First-principles data

formula, space group, system, functional, remark, result, experimental value
BeZnS2(11-20) surface, No. 8, film 5.4 angstroms in thickness, r2SCAN, -, ionization potential (IP) 6.52 eV, -
Ta5Al3, No. 69, "Sn substitutional on Ta (14-fold site), 1 out of 20", r2SCAN, -, energy of substitution 1.39 eV, -
Ti6Al2N, No. 164, -, optB88-vdW, -, density of states within about 0.4 eV of the Fermi energy 1.010 states/eV per atom, -
Ta5W4Cu, P4/mmm, "(110) surface, 9.1 Å film", HSE06, -, density of states within about 0.2 eV of the Fermi energy 0.624 states/eV per atom, -
strontium monofluorophosphate, No. 14, -, SevenNet-0 (machine-learned potential), without LO-TO splitting, ω_max(Γ) 1139 1/cm, "highest zone-centre phonon = 1192 cm⁻¹ (powder, ATR infrared spectroscopy)"
Sb2SSe2, No. 160, "Br substitutional on S, 1 out of 7", mTASK, -, calculated widest gap in the density of states around EF 1.192 eV; calculated ε(lowest unoccupied) − ε(highest occupied) 0.000 eV, "Sb2SSe2 (alloy, Pnma): band gap = 1.25 eV (nanostructure, optical absorption)"
Sb4S2SeTe3, No. 8, "nanosheet, 1L", LDA, doubtful, CBM depth below vacuum 5.29 eV, -
Bi2SSeTe, No. 12, -, r2SCAN+D3(BJ), -, formation enthalpy -0.40 eV per atom, -
In2Al3P5, I-4m2, "neutral P vacancy (next to 2 Al and 2 In), 30-atom cell", r2SCAN, -, average outward displacement of the defect's nearest neighbors -0.202 Å; greatest distance moved by any host atom 0.492 Å, -
Y2TeSe, P4mm, -, r2SCAN, -, lattice parameter a 4.144 Å; cell parameter along the c axis 6.254 Å, -
WPd2Au2, No. 8, -, MACE-MPA-0 (machine-learned potential), -, polycrystalline shear wave velocity 2.025 km s⁻¹; Debye temperature from elastic wave velocities 268.1 K, -
TaPt2(001) surface, No. 62, film 17.0 angstroms in thickness, HISS, -, WF 4.10 eV, -